DFT results

crystal  symmetry  system  theory  volume per atom [Å3/atom]  measured
ZnSiN2  P3m1  +1% uniaxial strain along [0001]  DFT-LDA  10.2  -
tantalum niobium tungsten sulfide (Ta2NbWS8)  P-1  -  PET-MAD-S 1.6 (machine-learned potential)  19.0  -
TiCrCN  R3m  -  PET-OMat-S (machine-learned potential)  9.4  -
Ge2C3  R3m  at 8 GPa  DFT-LDA  10.1  -
monoclinic ZrO2  -  (010) biaxial strain, ε = -1.5%  rigid-ion Morse (force field)  11.6  unstrained ZrO2 (P21/c): volume 11.88 Å³/atom (diffraction)
hafnium tin oxide (HfSnO4)  Cmmm  -  MACE-MPA-0 (machine-learned potential)  12.7  -
tantalum niobium nitride (TaNbN2)  Pmm2  17% unlike-species pairs, Pmm2 ordering  DFT-LDA  10.5  -
tungsten arsenide (WAs)  I4_1md  -  SevenNet-0 (machine-learned potential)  16.6  -
barium cadmium manganese oxide (BaCdMn2O6)  P-6m2  -  DFT (PBE)  13.1  -
cubic AlCs3F6  Fm-3m  -0.5% [110] uniaxial strain  r2SCAN meta-GGA  19.9  unstrained AlCs3F6 (Fm-3m): volume 20.26 Å³/atom (diffraction)
Al  Fm-3m  -1.2% biaxial strain in the (110) plane  SevenNet-0 (machine-learned potential)  16.3  unstrained Al (Fm-3m): volume 16.60 Å³/atom (diffraction)
magnesium gallium oxide (Mg4Ga2O7)  P6_3/mmc  -  DFT (PBEsol)  11.2  -
ZrCuAl2 intermetallic  P4/nmm  -  DFT (PBE)  16.8  -
CdSbSnBr  Pmmn  -0.75% [010] uniaxial strain  SevenNet-l3i5 (machine-learned potential)  29.9  -
Fe2Pt3Ni3 intermetallic  Pmm2  (001) biaxial strain, ε = +0.8%  PET-OMat-S (machine-learned potential)  13.2  -
Sn2HfZrO6  P4/mmm  -  DFT (PBEsol)  14.0  -